Calculated properties

1T-PdSe2 (P-3m1) was studied in r2SCAN+rVV10, where its average volume per atom equals 19.9 A^3/atom. In experiments on PdSe2 (Pbca), the volume is 21.20 Å³/atom (diffraction).
Within HSEsol, CsCu₂Sb (I4₁/amd) is found to have a heat of formation of -0.10 eV/atom.
Within DFT (LDA), Mo3Fe9Ga4Al2 (Pmmn) is found to have a volumetric mass density of 8.99 g/cm3 and a density of states at the Fermi energy of 0.23 per eV per atom.
Within the Bethe-Salpeter equation (on r2SCAN's bands, from HSE06's gap), aluminium oxychloride (P4₂/nmc) (gap: HSE06) is found to have an optical gap (first bright exciton, based on the HSE06 fundamental gap) of 6.06 eV.
rhombohedral BiAlO₃ (R3c) was studied in r2SCAN+U, where its average volume per atom equals 11.1 A^3/atom.
Within DFT (r2SCAN), Lu2Hf5Zr2C (P-3m1) is found to have a heat of formation of -0.13 eV/atom.
Within DFT (r2SCAN), Sc₂NiIr₅B (I4mm) is found to have a heat of formation of -0.77 eV/atom.
Within DFT (PBE), Na₄O(O₂) (C2/m) is found to have an average volume per atom of 14.1 A^3/atom.
Within a study of an altermagnet's splitting in HSE06 (with r2SCAN's k-mesh correction), orthorhombic Ca₃Mn₂O₇ (Cmc2₁) (remark: from a coarse k-mesh) is found to have a mean altermagnetic spin-splitting energy calculated with the HSE06 hybrid functional of 0.013 eV.
Within DFT (r2SCAN), BaMn2N2 (P-3m1) is found to have a calculated energy gap of 0.00 eV.
Within r2SCAN+rVV10, (C2H3N)2(Br2) (C2/m) is found to have a net magnetization of 0.00 μB/atom.
TiFe (Pm3̄m) was studied in DFT (PBE), where its average volume per atom equals 12.9 A^3/atom. Experiment gives it a volume of 13.18 Å³/atom (diffraction).
Within r2SCAN+rVV10, Y₂MgSe₄ spinel is found to have a volumetric mass density of 4.42 g/cm3, an energy above the lowest-energy combination of other phases of 7 meV atom⁻¹ and a cohesive energy (E_coh) of 5.02 eV/atom.
Within DFT (r2SCAN), CeNi₄Si (Cmmm) is found to have a net magnetization of 0.00 μB/atom.
Within DFT (r2SCAN), Tm₃AuC (Pm3̄m) is found to have a heat of formation of -0.60 eV/atom.
MnSbF₅ (P1̄) was studied in r2SCAN+rVV10, where its maximum local magnetic moment equals 4.22 μ_B, its magnetization equals 0.00 T and its energy by which FM order is favored over the best competing order equals -7 meV per magnetic atom.